First-principles data

| formula | symmetry | case | theory | remark | result | measured |
|---|---|---|---|---|---|---|
| Na2SeS | P63mc | -1.6% biaxial strain in the (10-10) plane | GLLB-SC | - | conduction-band effective mass 0.50 m0 | - |
| WReTe4 | Cmm2 | - | r2SCAN+rVV10 | - | crystal density 9.042 g/cm³; avg. NN distance rNN 2.693 Å; cell parameter a 3.413 Å; b lattice parameter 15.13 Å; unit-cell edge length c 6.260 Å; ⟨d⟩ from the Re site to its 6 NNs 2.713 Å | - |
| Cs₅AgO₂Te | No. 123 | - | MACE-MPA-0 (machine-learned potential) | - | volume per atom 40 Å^3/atom | - |
| tetragonal SrMoO₄ | - | under 4 GPa | PBEsol | doubtful | direction-averaged hole mass mh (harmonic mean) 2.325 m0 | - |
| Mg₂BO₃F | No. 167 | - | HSE06 | - | bulk elastic modulus 81 GPa | - |
| Ni4Au5 | I4/mmm | on the lattice of Pd4Au5 | PBEsol | - | avg. NN distance rNN 2.756 Å; ⟨d⟩ from the Ni site to its 12 NNs 2.805 Å | - |
| W₂B | No. 140 | - | PBEsol | - | volume per atom 12 Å^3/atom | volume = 12.26 Å³/atom (diffraction) |
| TaPt₂ | No. 227 | - | r2SCAN | - | crystal density 19.25 g/cm³; avg. NN distance rNN 2.741 Å; cell parameter a 7.331 Å; ⟨d⟩ from the Pt site to its 6 NNs 2.592 Å | - |
| CsRb3P2Br10 | Pmm2 | at 1.5 GPa | PBEsol | doubtful | conduction-band effective mass 0.53 m0 | - |
| Pt₂CoNiGe₂ | No. 115 | - | MACE-MPA-0 (machine-learned potential) | - | lowest optical phonon frequency at Γ (imaginary shown as negative) 53.37 cm^-1 | - |
| MnFe₃PtNi₃ | No. 44 | +0.5% (001) biaxial strain | PBEsol | - | volume per atom 12 Å^3/atom | - |
| Pb₄GeS₂Se₃ | No. 166 | - | HSE06 | - | formation enthalpy -0.5 eV atom⁻¹ | - |
| Hf₅Zn₂Al | No. 139 | - | HSE06 | - | calculated band gap 0.0 eV | - |
| NbCr₂Se₅S | No. 8 | +1% axial strain in the [010] direction | rev-vdW-DF2 | - | net magnetization 0.6 μ_B/atom | - |
| Hf₂NiSi₂ | No. 12 | -1.2% (001) biaxial strain | r2SCAN | - | longest Ni–neighbour distance in the first coordination sphere 2.407 Å; strain perpendicular to the (001) plane 1.020 % | - |
| Bi₂PS₂ | No. 12 | - | LDA | doubtful: it includes the strain energy of another functional's geometry | formation enthalpy -0.3 eV atom⁻¹ | - |